With r²SCAN+rVV10, we obtain for monoclinic Se4Te3 (C2/m) a DOS at EF with SOC of 0.29 per eV per atom. Calculations on cubic AuInTi (F-43m) with r²SCAN yield a static dielectric constant ε0 of 29. With r²SCAN, we obtain for TlTaS3 (Pnma) a mean on-site interatomic force constant (IFC) for Tl of 24 N/m, a mean on-site interatomic force constant (IFC) for Ta of 234 N/m and a mean on-site interatomic force constant (IFC) for S of 128 N/m. With r²SCAN, we obtain for post-perovskite CaO3Sn a static dielectric constant ε0 of 12. In the lab, CaO3Sn (Pnma) shows a static permittivity of 14 (ceramic). Calculations on tetragonal AlCu3Ge4Sr2 (P-4m2) with r²SCAN yield an electrical resistivity at 300 K of 21 μΩ·cm. Calculations on suzukiite (BaO7Si2V) with r²SCAN+U yield a constant-volume specific heat capacity at 298 K of 0.520 J/(g K). Calculations on cubic Ag3F12Zn4 (Im-3) with r²SCAN yield a volume of 13 Å^3/atom. Calculations on chalcopyrite NaPN2 (I-42d) with r²SCAN yield a lattice vibrational free energy at 50 K of 95 meV/atom, a lattice vibrational free energy at 100 K of 95 meV/atom, a lattice vibrational free energy at 200 K of 89 meV/atom, a lattice vibrational free energy at 298 K of 77 meV/atom, a lattice vibrational free energy at 600 K of 11 meV/atom and a lattice vibrational free energy at 1000 K of -127 meV/atom. With r²SCAN, we obtain for KAgZrSeS2 (P21/m) (remark: without LO-TO splitting) an ω_max(Γ) of 309 cm^-1. With r²SCAN, we obtain for orthorhombic GaInO4Zn (Cmcm) (at 300 K) an a-axis phonon thermal conductivity κph of 16 W/(m K), a lattice thermal conductivity κl in the b direction of 16 W/(m K) and a LTC along the c-axis of 24 W/(m K). With r²SCAN+U, we obtain for rhombohedral CoNi2O6Te (R3) (at 300 K) an a-axis κph within one 100 nm crystallite of 6.2 W/(m K), an intragranular κ_lat along the b axis (grain size 100 nm) of 6.2 W/(m K) and a lattice thermal conductivity κL of an individual 100 nm crystallite along the c axis of 5.9 W/(m K). Calculations on ScPdPt2 (P4/mmm) with PBEsol + spin-orbit coupling yield a maximum phonon energy of 32 meV. Calculations on trigonal BiCaO6Ru (P-31c) (at 600 K) with r²SCAN yield a frequency ω at which the normalized cumulative κL of 100 nm grains reaches 50% of 64 cm^-1 and a frequency ω at which the normalized cumulative κL of 100 nm grains reaches 90% of 193 cm^-1. Calculations on positive charge carriers (holes) in orthorhombic GeO5Y2 (Pnma) with r²SCAN + spin-orbit coupling yield a peak relaxation-time-normalized power factor at 300 K of 25 ×10¹⁰ W/(m K² s), a peak relaxation-time-normalized power factor at 600 K of 32 ×10¹⁰ W/(m K² s) and a peak relaxation-time-normalized power factor at 900 K of 33 ×10¹⁰ W/(m K² s). Calculations on orthorhombic O8Se2VY (Aem2) with r²SCAN (remark: has imaginary modes) yield a largest imaginary phonon frequency of -415 cm^-1 and a phonon cut-off frequency ν_max of 1045 cm^-1. Calculations on MnCrO4 (Cmcm) with r²SCAN+U yield an rms displacement of Mn along the a axis at 298 K of 0.090 Å, an rms displacement u_rms of Mn along [010] at T = 298 K of 0.091 Å, a square root of the c-axis mean-square displacement (MSD) of Mn at 298 K of 0.080 Å, an rms displacement of Cr along the a axis at 298 K of 0.069 Å, an rms displacement u_rms of Cr along [010] at T = 298 K of 0.078 Å and a square root of the c-axis mean-square displacement (MSD) of Cr at 298 K of 0.083 Å. Calculations on Pd3P2Se6S2 (P-3m1) with r²SCAN+rVV10 and r²SCAN yield a dimensionless Fröhlich coupling strength for electrons of 0.173, a stabilisation energy of the electron polaron of 6.6 meV, a polaron-renormalized electron effective mass of 0.44 mₑ, a Fröhlich α (holes) of 0.324, a polaron binding energy Ep (holes) of 12 meV and a h⁺ polaron eff. mass of 1.9 mₑ. With r²SCAN, we obtain for hexagonal B8Nb7Ru6 (P6/m) an unscreened plasma energy ħω_pl of 2.6 eV, a vF,rms of 0.26 ×10⁶ m/s, a logarithmic average phonon frequency ω_log of 30 meV, a ħω̄_2 of 40 meV, an EPC constant λ × second moment of the phonon energy ⟨ω²⟩ of 840 meV² and a λ-weighted median phonon energy of 26 meV. Calculations on electrons in gamma-PdCl2 (P21/c) with HSE06 + spin-orbit coupling yield a Seebeck coefficient S at T = 600 K and doping concentration 1e+18 cm⁻³ of -622 μV/K, a Seebeck coefficient S at T = 600 K and doping concentration 1e+19 cm⁻³ of -425 μV/K, a Seebeck coefficient S at T = 600 K and doping concentration 1e+20 cm⁻³ of -234 μV/K and a Seebeck coefficient S at T = 600 K and doping concentration 1e+21 cm⁻³ of -91 μV/K. Calculations on hexagonal S2W (P-6m2) with r²SCAN and r²SCAN+rVV10 yield an ordinary index of refraction no (E ⊥ c) of 3.583 and an index of refraction for c-polarized light of 2.191. Measurements on S2W (P63/mmc) find a refractive index of 3.75 (at 1550 nm, in the basal plane, spectroscopic ellipsometry). Measurements on S2W (layered, uniaxial, P63/mmc) find a refractive index of 2.44 (at 1550 nm, along c, spectroscopic ellipsometry). Calculations on hexagonal Er3GaNiS7 (P63) with r²SCAN yield a phonon cut-off frequency ν_max of 406 cm^-1, a maximum ωLO(Γ) of 406 cm^-1, a first moment of the normalized phonon density of states of 199 cm^-1, a Debye characteristic temperature from the first moment of the phonon spectrum of 382 K, a maximum phonon gap of 50 cm^-1 and a zero-point energy of 37.0 meV/atom. Calculations on Al2GeSe (I-42d) with r²SCAN yield a dν/dP of the highest-wavenumber mode of 6.3 cm-1/GPa, a mode Grüneisen parameter of the highest-frequency phonon of 1.00, a min. Grüneisen γ (modes ≥ 50 cm-1) of -1.4 and an incompressibility of 63 GPa. Calculations on monoclinic Br8Hg2PdRb2 (C2/m) with r²SCAN + spin-orbit coupling (remark: The undoped crystal's own electrons and holes change the coefficient by 10 μV/K or more up to 10¹⁸ per cm³ at 900 K, and the second set's often at heavier doping and lower temperature too. Those values hang on the gap, and on giving electrons and holes the same relaxation time. r2SCAN usually makes a gap too narrow. HSE06 gives these bands a gap of 2.71 eV; The holes are so heavy that they may hop rather than move in bands, which the calculation assumes) yield an intrinsic carrier density at 900 K of 5.9e+16 per cm³. Calculations on positive charge carriers (holes) in orthorhombic Ge5Ru3Y2 (Ibam) with r²SCAN + spin-orbit coupling (remark: The undoped crystal's own electrons and holes change the coefficient by 10 μV/K or more up to 10²⁰ per cm³ at 300 K, up to 10²¹ at 600 K and up to 10²¹ at 900 K, and the second set's often at heavier doping and lower temperature too. Those values hang on the overlap, and on giving electrons and holes the same relaxation time. HSE06 gives these bands no gap) yield a Seebeck coefficient S at T = 300 K and doping concentration 1e+18 cm⁻³ of 7 μV/K, a Seebeck coefficient S at T = 300 K and doping concentration 1e+19 cm⁻³ of 8 μV/K, a Seebeck coefficient S at T = 300 K and doping concentration 1e+20 cm⁻³ of 20 μV/K and a Seebeck coefficient S at T = 300 K and doping concentration 1e+21 cm⁻³ of 25 μV/K.